Calculated properties

Q: What does HSE06 give for Zr2N (No. 164)?
A: The calculated energy gap is 0.00 eV.

Q: What does r²SCAN give for MgZn2O3 (P3m1) (+3% biaxial strain in the (0001) plane, other dimensions held)?
A: The calculated energy gap is 1.65 eV.
Measurements on MgZn2O3 (alloy, P63mc) find a band gap of 3.99 eV (film, optical transmission).